r²SCAN gives BaSb in P-62m a calculated minimum direct band gap of 0.824 eV.

HSE gives Al2As3In3P2 in R3m a calculated minimum direct band gap of 1.303 eV.

r²SCAN+D3(BJ) gives 1T-HfS2 in P-3m1 a calculated minimum direct band gap of 2.222 eV.

HSE gives SrY2F8 in C2/m (-1.5% uniaxial strain along [001]) a calculated minimum direct band gap of 9.471 eV.

HSE gives Pb3SnTi2O9 in P4mm (remark: doubtful: two programs disagree under PBEsol) a calculated minimum direct band gap of 3.532 eV.

HSE gives Hg2MgSSe2 in Cmc21 a calculated minimum direct band gap of 1.290 eV.

DD-PBE0 predicts that CaCdSe4Zn2 in Pmm2 has a calculated minimum direct band gap of 2.410 eV.

HSE gives AgAlSe2 in R-3m a calculated minimum direct band gap of 2.142 eV. In the lab, AgAlSe2 (chalcopyrite, I-42d) shows a band gap of 2.55 eV.

SCAN predicts that BrO2PbSb in I4mm has a calculated minimum direct band gap of 2.528 eV. As measured, BrO2PbSb (alloy, I4/mmm) has a band gap of 2.67 eV (UV/Vis diffuse reflectance).

HSE predicts that Au2S3Te in Cc has a calculated minimum direct band gap of 1.554 eV.

DD-r²SCANH+SOC predicts that HfO2 in P42/nmc (+2% uniaxial strain along [110]) has a calculated minimum direct band gap of 7.091 eV. In experiments on unstrained HfO2 (phase not stated), the smallest direct gap is 5.9 eV.

r²SCAN predicts that delafossite AgAlO2 in R-3m (under 6 GPa) has a calculated minimum direct band gap of 3.322 eV.

LDA predicts that 1T-PtS2 (strained +2.25% in shear between [1-100] and [0001]) has a calculated minimum direct band gap of 0.774 eV.

HSE predicts that BaCuS3Y in Cmcm (strained +1.12% in shear between [001] and [010]) has a calculated minimum direct band gap of 2.406 eV, a strain energy of 0.083 meV/atom and a shear stress τ of 0.105 GPa.

HSE predicts that CuOSeY in P4/nmm (under 2.5 GPa) has a calculated minimum direct band gap of 2.562 eV. When CuOSeY (P4/nmm) at ambient pressure is measured, the optical gap is 2.58 eV (polycrystal, bulk sample).

AM05 predicts that Mg2HfZrN4 in P2/m (+3.6% biaxial strain in the (010) plane) has a calculated minimum direct band gap of 0.906 eV.

TASK gives Ga2Se2SrTe2 in Cccm a calculated minimum direct band gap of 1.972 eV.

HSE gives Cs2O8S2Sn in R-3m a calculated minimum direct band gap of 5.328 eV.

TPSSh predicts that CaO (uniaxial [110] strain of -1.6%) has a calculated minimum direct band gap of 5.045 eV. When unstrained CaO (NaCl structure, Fm-3m) is measured, the smallest direct gap is 6.88 eV (2 K, at X).

HSE predicts that ZnPb3S3Se in R3m (on the lattice of SnPb3S3Se) (remark: doubtful: a control may not isolate what it is meant to, or may not be quite as described) has a calculated minimum direct band gap of 1.204 eV.

DD-r²SCANH predicts that Cd3S2Te in C2 has a calculated minimum direct band gap of 1.638 eV.

GGA-PBEsol predicts that InS in Pnnm ((010) biaxial strain, ε = -4.5%) (remark: doubtful: it relaxed to a cell whose proportions differ from the given one's by over 8%) has a calculated minimum direct band gap of 1.188 eV. When unstrained InS (Pnnm) is measured, the smallest direct gap is 2.45 eV (single crystal, 290 K, electroreflectance).

HSE predicts that Cu2Ga2STe3 in C2 (strained +1.8% in shear between [100] and [010]) has a calculated minimum direct band gap of 1.436 eV, a strain energy of 1.026 meV/atom and a shear stress τ of 0.724 GPa.

GW (G0W0@r²SCAN) predicts that GePt2SiTi2 in R3m has a calculated minimum direct band gap of 1.806 eV.

HSEsol gives Mg3O4Zn in C2/m ((100) biaxial strain, ε = -1.5%) a calculated minimum direct band gap of 5.679 eV.

DD-RSH-CAM predicts that GaNaO2 in R-3m ((0001) biaxial strain, ε = +3%) has a calculated minimum direct band gap of 6.537 eV.

r²SCAN0 predicts that Pb4GeSe2Te3 in R3m has a calculated minimum direct band gap of 1.567 eV.

LDA gives Ca2LaNbO6 in R3 a calculated minimum direct band gap of 3.815 eV.

HISS predicts that C54 Al2Ru (uniaxial [010] strain of +1.5%) has a calculated minimum direct band gap of 1.890 eV, a strain energy of 3.114 meV/atom and a longitudinal stress in uniaxial tension (+) or compression (−) of 4.864 GPa.

LDA gives Ba2FHI2 in P-4m2 (uniaxial [110] strain of -0.8%) a calculated minimum direct band gap of 3.305 eV.

mBJ predicts that Mg2O3Zn in I4/mmm (uniaxial [110] strain of -1.2%) has a calculated minimum direct band gap of 5.622 eV.

GW (G0W0@PBEsol) predicts that Ca5O6Sr in C2/m ((001) biaxial strain, ε = -0.5%) has a calculated minimum direct band gap of 6.004 eV.